{"compound": "Na2CdSe2", "space_group": "P-3m1", "method": "r²SCAN+rVV10", "formation energy [eV per atom]": -1.03}
{"compound": "KB2F7", "space_group": "P212121", "method": "r2SCAN", "magnetic moment [μB per atom]": 0.00}
{"compound": "chalcopyrite-type BeP₂Si", "method": "HSE06", "formation energy [eV per atom]": -0.46}
{"compound": "α-HgS", "method": "r2SCAN", "volume [Å³ per atom]": 25.3, "observed": "volume = 23.55 Å³/atom (diffraction)"}
{"compound": "Li2ZrAs2", "space_group": "P-3m1", "method": "r2SCAN", "density [g/cm³]": 4.54, "energy above competing phases [meV/atom]": -45, "cohesive energy [eV/atom]": 3.95, "states at Fermi level [per eV per atom]": 0.05}
{"compound": "SiO2", "space_group": "R-3", "method": "r2SCAN", "volume [Å³ per atom]": 17.9, "observed": "SiO2 (P3121): volume = 12.58 Å³/atom (diffraction)"}
{"compound": "Cr₃FeS₆", "space_group": "#146", "method": "HSE06", "theoretical band gap [eV]": 1.42}
{"compound": "PS₃Zn", "space_group": "#80", "method": "HSE06", "theoretical band gap [eV]": 4.02, "observed": "PS3Zn (C2/m): band gap = 3.3 eV (optical absorption)"}